{"compound": "AgRb₄H₅", "space_group": "R3̄m", "method": "hybrid DFT (HSE06)", "ρ_calc [g/cm³]": 3.372, "mean nearest-neighbor separation [Å]": 2.778, "length of lattice vector a [Å]": 3.947, "c [Å]": 49.80, "⟨d⟩ from the Ag site to its 6 NNs [Å]": 2.477}
{"compound": "Ta₂GaInO₈", "space_group": "Cm", "method": "hybrid DFT (HSE06)", "calculated band-gap energy [eV]": 5.7}
{"compound": "PdCs₂S₂", "space_group": "Cmc2₁", "method": "evGW0@r2SCAN", "calculated smallest valence-to-conduction band gap at the same k-point [eV]": 3.036}
{"compound": "manganese (Mn)", "space_group": "Fm3̄m", "system": "external pressure of 10 GPa", "method": "DFT-PBEsol", "calculated band-gap energy [eV]": 0.0, "experiment": "Mn (P4132) at ambient pressure: band gap 0 eV (a metal, no gap)"}